Calculated properties

We ran HSE06@PBE on a sheet of Sb and found that its calculated band-gap energy is 1.7 eV.
We ran HSE06@PBE on MgTaNbO6 [P42nm] and found that its calculated band-gap energy is 4.5 eV.
Experiment gives LiNbO3 (R3c) a band gap of 4.0 eV (approximate value). We ran HSE06@PBE on ilmenite-type lithium metaniobate [R-3] and found that its calculated band-gap energy is 5.8 eV.
In the lab, SrTiO3 (Pm-3m) shows a band gap of 3.27 eV (perovskite). When cubic SrTiO3 [Pm-3m] is calculated with GW (G₀W₀@LDA), the calculated band-gap energy is 3.4 eV.